[GGA-PBE] NiPd (R-3m, rhombohedral), initial structure: CuPt type: density of states N(E) averaged over approximately EF ± 0.2 eV = 1.633 states/eV per atom, ⟨vF⟩ = 2.843 10⁵ m/s, spin polarization P close to the Fermi level = -76.88 %, max. atomic spin moment ms = 0.803 μ_B, energy per atom referenced to the R-3m structure = 6.50 meV atom⁻¹
[GGA-PBE] BiSb3S6, nanosheet: calculated electronic band gap = 0.90 eV
[PET-OMat-S (machine-learned potential)] CsCl-type RhAl: average volume per atom = 13.5 Å^3/atom
[rev-vdW-DF2] ordered WS0.5Te1.5 (P-3m1, trigonal): average volume per atom = 23.4 Å^3/atom
[PET-OMat-S (machine-learned potential)] ThCr2Si2-type Fe2BaAs2, uniaxial strain ∥ [001]: +0.8%: strain energy = 0.212 meV atom⁻¹, uniaxial tensile stress (negative in compression) = 0.403 GPa
[DFT-LDA] LiBiO2 (R-3m): average volume per atom = 12.8 Å^3/atom; vs experiment: LiBiO2 (Ibam): volume 14.51 Å³/atom (diffraction)
[GGA-PBEsol] In2NP (Pmc21, orthorhombic), uniaxial strain ∥ [100]: -1%: strain energy = 0.715 meV atom⁻¹, uniaxial tensile stress (negative in compression) = -1.148 GPa
[PBE+D3(BJ)] SnSeTe (P63mc, hexagonal): ΔEf = -0.10 eV/atom
[GGA-PBE] CoNi3Si8 (Cmmm), +2% uniaxial strain along [001]: average volume per atom = 13.3 Å^3/atom
[r²SCAN] In6O (R-3m, rhombohedral): density of states N(E) averaged over approximately EF ± 0.4 eV = 0.296 states/eV per atom
[PET-OMat-S (machine-learned potential)] CaAuAs (P63/mmc), -1% biaxial strain in the (10-10) plane: strain energy = 1.241 meV atom⁻¹, mean in-plane stress (negative in compression) = -0.897 GPa
[r²SCAN] α-Ga2O3 (R-3c), +2.4% biaxial strain in the (0001) plane: strain energy = 17.00 meV atom⁻¹, mean in-plane stress (negative in compression) = 11.30 GPa
[GGA-PBE] KF (Fm-3m): average volume per atom = 19.9 Å^3/atom; vs experiment: volume 19.11 Å³/atom (diffraction)
[GGA-PBE] Ge5SiN8 (Pm), -1% uniaxial strain along [001]: average volume per atom = 12.3 Å^3/atom
[GGA-PBEsol] ordered Ge0.5Si0.5O2 (P321, trigonal), under 3 GPa pressure: average volume per atom = 15.6 Å^3/atom
[PBE+D3(BJ)] ZrMo2ReS8 (P3m1), +1.2% biaxial strain in the (0001) plane: strain energy = 3.380 meV atom⁻¹, mean in-plane stress (negative in compression) = 2.784 GPa
[DFT-LDA] Ta3MoO8 (Cm, monoclinic), under 6 GPa pressure: length of lattice vector a = 12.68 Å, unit cell dimension b = 3.856 Å, lattice parameter c = 6.565 Å, calculated density = 8.513 g cm⁻³, avg. NN distance rNN = 1.904 Å, mean radius of the first coordination shell around the tantalum site = 1.972 Å
[HSE03] CuInBr4 (P2/m): calculated electronic band gap = 1.51 eV
[GGA-PBE] MoNbCN (P3m1, trigonal), +1.5% [0001] uniaxial strain, lateral dimensions fixed: density of states N(E) averaged over approximately EF ± 0.2 eV = 0.365 states/eV per atom, ⟨vF⟩ = 3.175 10⁵ m/s
[GGA-PBE] NbVO4 (Cmmm, orthorhombic): net spin moment = 0.30 Bohr magnetons per atom
[GGA-PBE] TiO2 (P3221, trigonal), under biaxial strain of +1.6% in the (0001) plane (remark: without LO-TO splitting): highest optical phonon frequency at Γ = 942 cm⁻¹; vs experiment: unstrained TiO2 (rutile, P42/mnm): highest zone-centre phonon 826 cm⁻¹ (Raman-active B2g mode)
[DFT-LDA] HfMoP2 (P-3m1, trigonal), uniaxial strain ∥ [11-20]: +2.4%: density of states N(E) averaged over approximately EF ± 0.2 eV = 0.438 states/eV per atom
[GGA-PBEsol] Ni2PtCoSi4 (Pm, monoclinic): density of states N(E) averaged over approximately EF ± 0.2 eV = 0.267 states/eV per atom
[GW (G₀W₀@PBE)] GeSi5C6 (P3m1), -4.5% biaxial strain in the (0001) plane: calculated electronic band gap = 2.06 eV
[GGA-PBE] MgCd (P3m1), +3% biaxial strain in the (0001) plane: strain perpendicular to the (0001) plane = -2.628 %
[GGA-PBEsol] ordered ZnS0.75Se0.25 (Pm, monoclinic): average volume per atom = 20.0 Å^3/atom
[PW91] FeI2, nanosheet, isotropic in-plane strain of +2.4%: E_vac − EF = 5.13 eV
[PET-OMAD-S (machine-learned potential)] SrPb3S2Se2 (R-3m): ΔEf = -0.91 eV/atom
[GGA-PBEsol] Al4Ga2PAs5 (Cm, monoclinic): ΔEf = -0.40 eV/atom
[SCAN] B31 NiSi (remark: doubtful: it includes the strain energy of another functional's geometry): energy per atom referenced to the P213 structure = -92.68 meV atom⁻¹
[GGA-PBEsol] ReVHf (Imma, orthorhombic), shear strain of +3% between the [001] and [100] directions: avg. NN distance rNN = 2.701 Å, smallest first-neighbour distance of vanadium = 2.552 Å, largest V–ligand distance in the first coordination shell = 2.607 Å
[HSE06@PBE] ordered Zn0.5Cd0.5Te (P3m1, trigonal): calculated electronic band gap = 1.34 eV